crystal & space group & case & method & calculated band gap [eV] & observed \\
\hline
In3Al2P5 & I-4m2, #119 & - & DFT (r2SCAN) & 1.7 & In3Al2P5 (alloy, P63mc): band gap 2.23 eV (nanostructure, 300 K, photoluminescence) \\
(11-20) Ti2InN surface & R3m, #160 & 6.1 Å thick film & DFT (PBEsol) & 0.0 & bulk Ti2InN (Cr2AlC type, P63/mmc): band gap 0 eV (a metal, no gap) \\
(11-20) La3Bi2S surface & P-3m1, #164 & 8.9 Å thick film & DFT (PBEsol) & 0.0 & - \\
NbGaF6 & - & thin (001)-oriented layer, ~13 Å thick, indexed on the ordered crystal's axes, outermost F replaced by Cl & WC & 2.9 & - \\
(110) Ag4Si surface & P-421c, #114 & 7.7 Å thick film & hybrid DFT (HSE06) & 0.0 & - \\
BaCaScTaO6 & F-43m, #216 & - & hybrid DFT (HSE06) & 4.7 & - \\
(010) Pb3S2Te surface & C2/c, #15 & 13.0 Å thick film & LAK & 1.3 & - \\
NiSn & P6/mmm & (10-11) surface, 11.4 Å film & r2SCAN+rVV10 & 0.0 & - \\